With r2SCAN+rVV10, we obtain for chloromagnesite (anhydrous magnesium chloride) a volume of 22 Å3/atom. In experiments on it, the volume is 21.88 Å³/atom (diffraction).
Calculations on PmAgBi2 (P4/nmm, #129) with r2SCAN+rVV10 yield a volume of 27 Å3/atom.
Calculations on La3BiO7 (Cmcm, #63) with r²SCAN yield a volume of 16 Å3/atom.
Calculations on Pd3Si (Pnma, #62) with r²SCAN yield a volume of 15 Å3/atom.
With HSEsol, we obtain for Ag8Mg3Ga4IrF28 (Pm, #6) a volume of 13 Å3/atom.
With r2SCAN+rVV10, we obtain for Zr6N (P-31m, #162) a volume of 21 Å3/atom.
Calculations on K4Na2Si6O15 (C2/c, #15) with r²SCAN yield a volume of 15 Å3/atom. When it is measured, the volume is 14.72 Å³/atom (150 K, diffraction).
With GGA-PBEsol, we obtain for Hf3SiN2 (P63/mmc) a volume of 13 Å3/atom.
With r²SCAN, we obtain for Tb4Co2C3 (P2/m) a volume of 18 Å3/atom.
With r2SCAN+rVV10, we obtain for Ba3ZnON2 (P4/mmm, #123) a volume of 22 Å3/atom.
Calculations on MoRu6Ga5 (Cmmm, #65) with r²SCAN yield a volume of 14 Å3/atom.
With r²SCAN, we obtain for PaCu2Ga2 (P4/nmm, #129) a volume of 17 Å3/atom.
With r2SCAN+U, we obtain for Ti5OsNb18O36 (P3, #143) a volume of 13 Å3/atom.
With r2SCAN+rVV10, we obtain for antiperovskite La3PbC a volume of 28 Å3/atom.
With HSE, we obtain for Al3SiCN3 (Pm, #6) a volume of 10 Å3/atom.
With r2SCAN+rVV10, we obtain for Y3Zr2N4 (P-3m1, #164) a volume of 15 Å3/atom.